DFT results

| Crystal | Space group | Case | measured | Theory | Remark | Result |
|---|---|---|---|---|---|---|
| BaCu2Se2 | Pnma | -1.2% biaxial strain in the (001) plane | BaCu2Se2 (Pnma): a = 9.575, b = 4.202, c = 10.755 Å (295 K, powder XRD, on the paper's own axes) | r²SCAN | - | lattice constant a 9.472 Å; lattice parameter b 4.146 Å; unit-cell edge length c 10.88 Å; crystal density 6.568 g/cm³; mean nearest-neighbour distance 2.610 Å; minimum first-shell distance around Cu 2.430 Å |
| rhombohedral Rh2CoPtAl4 | R-3m, No. 166 | (0001)-plane biaxial strain: +1% | - | PBEsol+DMFT | - | largest long-lived d-shell local moment in the paramagnetic state 0.613 Bohr magnetons; highest instantaneous on-site magnetic moment of the d electrons 1.418 Bohr magnetons; quasiparticle mass renormalisation 1.654 |
| RuCoNi2Si8 | R-3m | - | - | r2SCAN+rVV10 | - | N(E) within ~0.4 eV of EF 0.247 states/eV per atom |
| tetragonal Pt5Ni | P4/mmm, No. 123 | ↑↓↑↓ spin stacking of (110) planes | - | r²SCAN | - | calculated energy band gap 0.00 eV |
| rhombohedral OsTlBr6 | R-3m, No. 166 | - | - | HSE | - | net magnetization 0.00 Bohr magnetons per atom |
| Zr5Ru4In | P4/mmm | -2.4% uniaxial strain along [100] | - | HSE | doubtful | N(E) within ~0.2 eV of EF 0.388 states/eV per atom; strain energy Es 8.368 meV/atom |
| CoPtBr6 | C2/m | spins alternating (010) planes | - | LDA | - | highest spin moment of any atom 2.293 Bohr magnetons |
| tetragonal HfZr2GeO8 | I4/mmm, No. 139 | - | - | HSE | - | calculated smallest direct gap 1.126 eV; median optical transition energy 9.338 eV |
| Fe3CoPt2 | P2/m | - | - | TM | - | N(E) within ~0.2 eV of EF 0.537 states/eV per atom; spin polarisation in the vicinity of the Fermi level -37.98 %; highest spin moment of any atom 2.877 Bohr magnetons |
| Nb2TaMo6 | C2/m | -4.5% uniaxial strain along [100] | - | r2SCAN-L | - | calculated energy band gap 0.00 eV |
| tetragonal TiPd2In | P4/mmm, No. 123 | - | - | HSE | - | atomic volume 16.7 Å^3/atom |
| cubic BaNpO3 | Pm-3m, No. 221 | - | - | TM | - | net magnetization 0.60 Bohr magnetons per atom |
| cubic SrMnSn3 | Pm-3m, No. 221 | lattice fixed to that of SrMnGa3 | - | r²SCAN | - | bulk modulus K 134 GPa |
| orthorhombic V2SiGe | Pmmm, No. 47 | lattice fixed to that of Ti2SiGe | - | GGA-PBEsol | - | N(E) within ~0.2 eV of EF 0.930 states/eV per atom; Fermi velocity averaged over the Fermi surface 3.754 10⁵ m/s |
| trigonal InGeP | P3m1, No. 156 | - | - | PET-OMat-S (machine-learned potential) | - | enthalpy of formation -0.13 eV/atom |
| TiAgAl3 | P3m1 | - | - | PET-MAD-S 1.6 (machine-learned potential) | - | stiffness matrix element C44 41.38 GPa; Voigt-Reuss-Hill Poisson ratio ν_VRH 0.303; longitudinal wave velocity of the polycrystalline aggregate 5.974 km s⁻¹; polycrystalline transverse sound velocity 3.176 km s⁻¹; Debye temperature from elastic constants 404.3 K |